Computed values

Crystal & Space group & System & Method & Remark & Calculated lowest direct band-gap energy E_dir [eV] & experiment \\
\hline
Ti2ZrBa3O9 & P4/mmm, #123 & applied [100]–[001] shear of +3% & hybrid DFT (HSE06) & - & 3.303 & - \\
CdZnW2O8 & P2 & -0.8% biaxial strain in the (100) plane & PBE0 & - & 5.097 & - \\
Pb2SSe & R-3m, #166 & at p = 2 GPa & hybrid DFT (HSE06) & - & 0.583 & PbS0.5Se0.5 (alloy, Fm-3m) at ambient pressure: band gap 0.33 eV (300 K) \\
SnPbSSe & R3m, #160 & applied [1-100]–[0001] shear of +6.75% & DFT (PBE) & doubtful: the gap is so narrow that the bands may be crossed or inverted & 0.067 & - \\
ScYO3 & P3m1, #156 & - & DFT (r2SCAN) & - & 4.388 & - \\
Al5InN6 & Cm, #8 & - & HSE06@PBE & - & 3.924 & - \\
Pb4Se3Te & C2/m, #12 & - & PBEsol0 & - & 1.299 & - \\
BiScSe2Te & - & nanosheet & hybrid DFT (HSE06) & - & 1.243 & - \\
ZrHfO4 & P-4m2, #115 & -3% uniaxial strain parallel to [001] & GW (G0W0@LDA) & - & 5.830 & - \\
2H-MoTe2 & - & +2% equibiaxial strain in (0001) & DFT (LDA) & - & 0.949 & unstrained MoTe2 (P63/mmc): smallest direct gap 1.06 eV (spectroscopic ellipsometry) \\
AlGaInP3 & P3m1, #156 & -1% equibiaxial strain in (0001) & HSE06@PBE & - & 1.843 & - \\
ZrPbO3 & Pnma, #62 & - & mBJ & - & 3.555 & - \\
BaSnS3 & P63/mmc & - & DFT (PBE) & - & 0.565 & - \\
wurtzite AlSb & - & - & SCAN & - & 1.183 & AlSb (zincblende, F-43m): smallest direct gap 2.22 eV (298 K, electroreflectance) \\
Zn2SSe & P-4m2, #115 & +2% equibiaxial strain in (001) & GW (G0W0@PBE) & - & 2.182 & - \\
LaBiO3 & R3c, #161 & at p = 5 GPa & HSE03 & - & 4.173 & - \\
M'-TaYO4 & P2/c, #13 & -1.2% equibiaxial strain in (010) & HSE06@PBE & - & 6.362 & unstrained TaYO4 (C2/c): optical gap 5.0 eV (single crystal, absorption edge from Tauc plots of polarized transmittance) \\
AlGaSb2 & Pmc21, #26 & applied [100]–[010] shear of +3.6% & HSE06@PBE & - & 0.843 & - \\
InScY2N4 & I-4m2, #119 & +1.5% equibiaxial strain in (001) & PW91 & - & 0.869 & - \\
In2SrP2 & P63/mmc, #194 & +3% uniaxial strain parallel to [0001] & HSE06@PBE & - & 1.147 & - \\
wurtzite GaP & P63mc & +0.8% biaxial strain in the (10-10) plane & PBE0@PBE & - & 2.682 & GaP (wurtzite, P63mc): band gap 2.13 eV (nanostructure, 4 K) \\
Zr2HfO6 & C2, #5 & - & DFT (PBE) & doubtful & 4.662 & - \\
h-BN & P63/mmc, #194 & +2.4% uniaxial strain parallel to [11-20] & DFT (PBE) & - & 3.377 & BN (hexagonal (h-BN), P63/mmc): smallest direct gap 6.4 eV (film, 300 K, photocurrent spectroscopy) \\
SnCdO3 & R32, #155 & +1.5% uniaxial strain parallel to [1-100] & DFT (PBEsol) & - & 0.557 & unstrained SnCdO3 (Pnma): band gap 3.0 eV (powder) \\
In2GaAlO6 & R3 & - & GW (G0W0@PBE) & - & 3.738 & - \\
AuScBr4 & C2/m & - & PBE+D3(BJ) & - & 0.773 & - \\
TaScO4 & P-4m2, #115 & - & HSEsol & - & 4.294 & - \\
La2YLuO6 & Pm & - & HSE06@PBE & - & 6.055 & - \\
MgZnO2 & P-4m2 & +1.5% biaxial strain in the (001) plane, other dimensions held & GW (G0W0@PBE) & - & 3.444 & MgZnO2 (alloy, P63mc): band gap 4.5 eV (film) \\
C40 CrSi2 & P6222, #180 & - & vdW-DF-cx & - & 0.525 & smallest direct gap 0.67 eV (optical absorption) \\
HgZn5S3Te3 & P3m1, #156 & at the lattice parameters of Cd5HgS3Te3 & DFT (r2SCAN) & doubtful: the gap is so narrow that the bands may be crossed or inverted & 0.095 & - \\
TiSnSe4 & I-4m2 & - & PBE0 & doubtful: the step to a band edge, which was taken from another method's bands, may not hold here & 1.475 & - \\